crystal  space group  system  method  remark  result  observed
AuBr  P42/ncm  +2.4% biaxial strain in the (001) plane  PBE+D3(BJ)  -  lattice parameter along the a axis 4.306 Å; length of lattice vector c 11.96 Å; ρ 8.294 g/cm^3; ⟨d_NN⟩ 2.472 Å; d_min(Br–first shell) 2.472 Å; longest Br–neighbour distance in the first coordination sphere 2.472 Å  unstrained AuBr (P42/ncm): a = 4.296, c = 12.146 Å (diffraction); unstrained AuBr (tetragonal): density = 8.2 g/cm³ (298 K)
ScAl3N4  P-43m  -  MS2  -  V/N 11.4 Å³/atom  -
rock-salt HgS  Fm-3m  -  PBEsol  -  E_form -0.06 eV atom⁻¹  HgS (P3121): formation enthalpy = -58.16 kJ/mol, or -0.3014 eV/atom (298 K, red form)
Pb2SiGe3  P3m1  (0001) in-plane biaxial strain of +3%  PBE  -  lattice parameter along the a axis 4.463 Å; length of lattice vector c 10.60 Å; ρ 5.997 g/cm^3; ⟨d_NN⟩ 2.653 Å; d_min(Pb–first shell) 2.732 Å; longest Pb–neighbour distance in the first coordination sphere 2.769 Å  -
Ge  P43212  -  PBE  -  V/N 21.6 Å³/atom  volume = 20.45 Å³/atom (diffraction)
NaCl-type SrO  -  [001] axis strained uniaxially by -2%  SCAN  -  V/N 17.0 Å³/atom  unstrained SrO (Fm-3m): volume = 17.19 Å³/atom (298 K, diffraction)
In4AlAs5  Cm  [010] axis strained uniaxially by +1.5%  PBEsol  doubtful: the gap is so narrow that the bands may be crossed or inverted  computed lowest direct band-gap energy E_dir 0.018 eV  -
LiInTe2  R3m  (0001) in-plane biaxial strain of +2%  PBE  -  computed E_gap 0.00 eV  unstrained LiInTe2 (chalcopyrite, I-42d): band gap = 1.46 eV
Mo2RuCuAl8  Pmm2  -  PET-OMAD-S (machine-learned potential)  -  V/N 17.5 Å³/atom  -
Al2PAs  Pmn21  -0.8% biaxial strain in the (001) plane  PBEsol  -  longest Al–neighbour distance in the first coordination sphere 2.450 Å; ε_zz (z normal to the (001) plane) 0.418 %  -
NdCo9Ge2  I41/amd  -  PBE  -  E_form -0.14 eV atom⁻¹  -
Ga5AlN6  R3  -  PBEsol  -  V/N 11.2 Å³/atom  -